When Al2 B1 N2 P1 (P3m1) is calculated with r2SCAN-L, the density of states within about 0.4 eV of the Fermi level is 0.121 states/eV per atom. When Co1 Ir2 Nb1 (P4/mmm) is calculated with DFT-r2SCAN, the elastic constant C13 is 222.6 GPa, the elastic constant C33 is 486.1 GPa, the elastic constant C44 is 216.4 GPa, the Poisson's ratio (Hill average) is 0.250, the longitudinal speed of sound in a polycrystal is 5.878 km/s and the transverse speed of sound in a polycrystal is 3.393 km/s. We ran HSE06+D3(BJ) on Ga4 S3 Se2 Te1 (Cm) (on the lattice of In4S3Se2Te) and found that its theoretical band gap is 0.89 eV. When ordered Rb0.8Cs0.2H (R-3m) is calculated with SevenNet-0 (machine-learned potential), the bulk modulus is 15 GPa. When Hg1 Mg2 Se5 Zn2 (R3m) is calculated with DFT-PBEsol, the formation energy is -0.77 eV/atom. When Ga1 O3 Y1 (Pm-3m) is calculated with DFT-PBEsol, the hole mass (harmonic mean over directions) is 0.794 m_e, the shear modulus (Hill average) is 107.5 GPa, the Young's modulus (Hill average) is 273.6 GPa, the elastic constant C11 is 362.3 GPa and the elastic constant C12 is 120.0 GPa. We ran GLLB-SC on ordered ZnS0.25Se0.75 (Amm2) (-1.5% uniaxial strain along [010]) and found that its theoretical smallest direct gap is 2.454 eV. We ran DFT-PBEsol on Zr5Zn2Al (I4/mmm) and found that its formation energy is -0.29 eV/atom. When B3 Mo1 V1 (Amm2) (Amm2 order with 56% unlike pairs) is calculated with DFT-HSE06, the theoretical band gap is 0.00 eV. When Ga1 N1 O1 Zn1 (Pca21) (-3% uniaxial strain along [100]) is calculated with mBJ, the theoretical smallest direct gap is 2.674 eV. We ran SCAN+rVV10 on N5 Ta4 (I4/m) (-4.5% uniaxial strain along [100]) and found that its theoretical band gap is 0.00 eV. When calcium pyrotantalate (Fd-3m) (+2% biaxial strain in the (001) plane, other dimensions held) is calculated with DFT-r2SCAN, the hole mass (harmonic mean over directions) is 1.797 m_e, the energy relative to the unstrained cell is 11.46 meV/atom and the mean in-plane stress, positive in tension is 7.228 GPa. We ran rev-vdW-DF2 on Mo2 Nb1 Te6 (P-6m2) and found that its density of states within about 0.2 eV of the Fermi level is 0.414 states/eV per atom. We ran SevenNet-0+D3(BJ) (machine-learned potential) on S1 Se2 Te1 W2 (P3m1) (+0.8% biaxial strain in the (0001) plane) and found that its volume is 20.7 Å³/atom. We ran LAK on Al2 Ge1 O6 Zn1 (P4/mmm) and found that its theoretical band gap is 0.00 eV. We ran PBEsol+DMFT on Ba2CoAuN2 (Pmmm) (on the lattice of Ba2CoCuN2) and found that its largest lasting moment of a d shell in the paramagnet is 1.811 μB and its largest instantaneous moment of a d shell is 2.061 μB. We ran DFT-r2SCAN on Al1 Cu2 In1 S2 Se2 (P1) (at 6 GPa) and found that its hole mass (harmonic mean over directions) is 0.487 m_e. We ran DFT-HSE06 on magnesium orthogermanate (C2/m) and found that its onset of strong absorption (10 per μm) is 6.127 eV, its reflectance at 589 nm is 7.738 %, its refractive index at 589 nm is 1.771, its extinction coefficient at 589 nm is 0.000, its refractive index at 193 nm is 2.023 and its extinction coefficient at 193 nm is 0.180. When Mg2GeO4 (Fd-3m) is measured, the refractive index is 1.769 (powder, at 589 nm, grain immersion in white light). We ran DFT-PBEsol on Au3 Ba1 Cu2 (P6/mmm) and found that its density of states within about 0.2 eV of the Fermi level is 0.473 states/eV per atom. We ran PET-OMat-S (machine-learned potential) on Cs2WI6 (Fm-3m) and found that its shear modulus (Hill average) is 1.68 GPa, its Young's modulus (Hill average) is 4.58 GPa, its elastic constant C11 is 6.23 GPa, its elastic constant C12 is 5.00 GPa, its elastic constant C44 is 3.21 GPa and its Poisson's ratio (Hill average) is 0.359. We ran AM05 on CaRuC (P4/nmm) (at 3 GPa) and found that its volume is 17.5 Å³/atom. When Ga3 Ir2 Rh1 Zr3 (P-62m) is calculated with PET-MAD-S 1.6 (machine-learned potential) (remark: doubtful: it relaxed to a cell whose proportions differ from the given one's by over 8%), the formation energy is -0.95 eV/atom. When Ge1 Mg1 Na2 S4 (I-42m) is calculated with DSH, the theoretical band gap is 4.41 eV. When Ag2 Bi1 K3 Na1 Sb1 (P1) is calculated with DFT-HSE06, the theoretical band gap is 1.41 eV.